GaSc5N6 (space group P-3m1) by DFT-PBE (remark: doubtful: the gap is so narrow that the bands may be inverted) -> electron effective mass m* 0.28 m0
SnSrBr4 (space group P4/nmm), at 4 GPa by r2SCAN+rVV10 -> mean atomic volume 27.3 A^3/atom
NiPdGeSi (space group Pmc2_1), +2% biaxial strain in the (001) plane by DFT (LDA) -> DOS within ~0.2 eV of E_F 0.315 states/eV per atom
O3-ScNaO2 (space group R-3m), +3% biaxial strain in the (0001) plane by DFT-PBE -> E(ε) − E(0) 19.50 meV/atom, mean biaxial stress (tension positive) 8.458 GPa
Cu3MgO4 (space group P3m1) by MACE-MPA-0 (machine-learned potential) -> incompressibility 126 GPa
AlCo (space group Imma) by optB88-vdW -> largest on-site spin moment 0.000 μB
Mn2PbBi (space group Amm2) by DFT-PBE -> mean atomic volume 21.7 A^3/atom
Sr4Bi2PN (space group Amm2) by DFT-PBE -> formation energy -0.69 eV atom⁻¹
beta-InSe (space group P63/mmc), +0.8% biaxial strain in the (0001) plane by DFT (LDA) (remark: doubtful: the gap is so narrow that the bands may be crossed or inverted) -> calculated E_g 0.13 eV; vs experimental value: unstrained InSe (P63/mmc): band gap = 1.28 eV
W5Ti2 (space group Fmmm), +1% uniaxial strain along [100] by RPBE -> DOS within ~0.2 eV of E_F 0.835 states/eV per atom
NiMgKF6 (space group Imma) by PBE+U -> formation energy -2.85 eV atom⁻¹
GaSbSeTe2 (space group R3m) by DFT-PBE -> DOS within ~0.2 eV of E_F 0.181 states/eV per atom
Cu7InO4 (space group C2/m) by DFT-r2SCAN -> calculated minimum direct band gap 0.791 eV
zinc-blende CrSb (space group F-43m) by DFT (LDA) (remark: doubtful: it includes the strain energy of another functional's geometry) -> structural energy difference relative to the P63/mmc form 677.0 meV/atom
BaHfNi4Al6 (space group P6/mmm) by SevenNet-0 (machine-learned potential) (remark: without LO-TO splitting) -> highest Γ-point phonon frequency 477 1/cm
Fe6CoNi5 (space group P4/mmm) by DFT-PBEsol -> formation energy -0.03 eV atom⁻¹
2H-AlN, -1.6% biaxial strain in the (10-10) plane by DFT-PBE -> c-axis length 4.944 Å, mass per unit volume 3.261 g/cm^3, average nearest-neighbor distance 1.889 Å, minimum first-shell distance around N 1.889 Å, distance from N to its farthest first-shell neighbor 1.899 Å, lattice strain perpendicular to the (10-10) planes 0.998 %; vs experimental value: unstrained AlN (hexagonal, P63mc): a = 3.11, c = 4.979 Å; unstrained AlN (wurtzite, P63mc): density = 3.26 g/cm³ (300 K)
WHfN2 (space group P-6m2) by DFT-r2SCAN -> formation energy -0.95 eV atom⁻¹
Hf2GeSiSe2 (space group P-4m2) by DFT-PBEsol (remark: without LO-TO splitting) -> highest Γ-point phonon frequency 312 1/cm
Pb2Cs2Cl3Br3 (space group Pmmm), +1.6% uniaxial strain along [010] by DFT-PBEsol -> m_h* (harmonic average over directions) 0.157 m0, E(ε) − E(0) 1.314 meV/atom, longitudinal stress in uniaxial tension (+) or compression (−) 0.765 GPa
LiCa2LaTi4O12 (space group I4/mmm), at 4 GPa by PBE+U (remark: doubtful) -> m_h* (harmonic average over directions) 1.929 m0
MoTa3O8 (space group Immm), at 20 GPa by AM05 -> DOS within ~0.4 eV of E_F 0.421 states/eV per atom, spin polarisation near the Fermi level -1.95 %, largest on-site spin moment 0.370 μB
C40 VSi2 by DFT (LDA) -> DOS within ~0.2 eV of E_F 0.575 states/eV per atom
AuSbW2O8 (space group P2) by HSE06@PBE -> calculated minimum direct band gap 2.620 eV
CuAu-ordered Ga0.5Al0.5As, +2% biaxial strain in the (001) plane, other dimensions held by PET-OMat-S (machine-learned potential) -> E(ε) − E(0) 8.230 meV/atom, mean biaxial stress (tension positive) 2.672 GPa
Mg5ZnO6 (space group Cmmm) by MACE-MPA-0 (machine-learned potential) -> Hill-averaged shear modulus G_H 104.0 GPa, polycrystalline Young's modulus (Hill) 254.3 GPa, Poisson's ratio (Voigt–Reuss–Hill average) 0.223, longitudinal wave velocity of the polycrystalline aggregate 8.513 km s⁻¹, isotropic aggregate V_S 5.085 km s⁻¹, Debye temperature from elastic wave velocities 784.7 K
Sn4S5Se3 (space group P3m1) by PET-OMat-S+D3(BJ) (machine-learned potential) -> mean atomic volume 23.8 A^3/atom
InSb (space group P6_3mc), on the lattice of GaSb by MACE-MPA-0+D3(BJ) (machine-learned potential) (remark: without LO-TO splitting) -> highest Γ-point phonon frequency 240 1/cm; vs experimental value: unstrained InSb (F-43m): highest zone-centre phonon = 184.8 cm⁻¹
B1 NaBr, at 4.5 GPa by PET-OMAD-S+D3(BJ) (machine-learned potential) -> mean atomic volume 21.5 A^3/atom; vs experimental value: NaBr (Fm-3m) at ambient pressure: volume = 26.64 Å³/atom (diffraction)
Ga2AlP3 (space group I-4m2), +1% biaxial strain in the (001) plane by DFT-PBEsol -> m_h* (harmonic average over directions) 0.273 m0, E(ε) − E(0) 1.590 meV/atom, mean biaxial stress (tension positive) 1.323 GPa
InSc2N3 (space group P-3m1) by DFT-PBE -> electron effective mass m* 0.52 m0
SnBiSbTe4, sheet, -1% biaxial strain in its plane by DFT-PBEsol -> average nearest-neighbor distance 3.026 Å, thickness t measured between outermost atomic centres 11.23 Å, minimum first-shell distance around Sb 2.941 Å, distance from Sb to its farthest first-shell neighbor 3.198 Å